DFT results

LDA run on CaAuSb (space group #186), (10-10) in-plane biaxial strain of +2.4% finished: N(E) within ~0.2 eV of E_F = 0.084 states/eV per atom
vdW-DF3-opt2 run on Sn2S3Se (space group #42), at a pressure of 12 GPa finished: N(E) within ~0.2 eV of E_F = 0.428 states/eV per atom
PET-OMat-S (machine-learned potential) run on ScTa6Nb2 (space group #164), under uniaxial strain of -1% in the [11-20] direction finished: energy difference ΔE with respect to the unstrained lattice = 0.606 meV atom⁻¹, axial stress under uniaxial loading (tensile positive) = -1.035 GPa
MS-PBEl run on TiSn2VSe3S5 (space group Pm) (remark: doubtful: it includes the strain energy of another functional's geometry) finished: heat of formation = -0.59 eV per atom
PBEsol run on Ti3Co5Al2 (space group #123), (001) in-plane biaxial strain of +1.2% (remark: doubtful) finished: net magnetic moment μ = 0.20 μ_B/atom
r²SCAN+rVV10 run on PbAs (space group #164) finished: atomic volume = 29.7 A^3/atom
rVV10 run on Mo2V2S3Te5 (space group #156) finished: lowest zone-center optical phonon frequency (negative if imaginary) = 14.99 cm^-1
PBEsol run on Tl3Ga3Se4Te2, 2D sheet finished: heat of formation = -0.25 eV per atom
r²SCAN run on ZrCoNiCu (space group #47), using the TiCoNiCu cell parameters finished: polycrystalline longitudinal elastic wave velocity v_l = 6.762 km/s, polycrystalline shear wave velocity = 3.469 km/s, Debye temperature (elastic) = 510.9 K
HSE06 run on CuAu-ordered copper indium sulfide, under uniaxial strain of +1% in the [110] direction finished: atomic volume = 21.5 A^3/atom [observed: unstrained CuInS2 (I-42d): volume = 21.04 Å³/atom (diffraction)]
PBEsol run on pseudobrookite-type aluminum titanate, (001) in-plane biaxial strain of +2.4% finished: electron band mass = 2.87 m₀
rSCAN run on ZrPtS4 (space group P2/m) finished: directionally averaged hole effective mass (harmonic mean) = 0.641 m₀
MS-PBEl run on Y2CoNi3Si4 (space group #115), (100) in-plane biaxial strain of +1.5% finished: theoretical electronic band gap = 0.00 eV
PBEsol run on Ca3PBrCl2 (space group #123) finished: c33 = 105.5 GPa, c44 = 20.63 GPa, Poisson's ratio (Voigt–Reuss–Hill average) = 0.233, polycrystalline longitudinal elastic wave velocity v_l = 5.402 km/s, polycrystalline shear wave velocity = 3.188 km/s, Debye temperature (elastic) = 353.5 K
r²SCAN run on In4AlN2As3 (space group #8) finished: volumetric mass density = 5.612 g/cm^3, ⟨d_NN⟩ = 2.287 Å, a-axis lattice constant = 6.695 Å, b = 4.001 Å, lattice parameter c = 16.48 Å, cell angle beta (conventional cell) = 97.71 deg
revTPSS run on CrPt6Tl (space group #123) finished: theoretical electronic band gap = 0.00 eV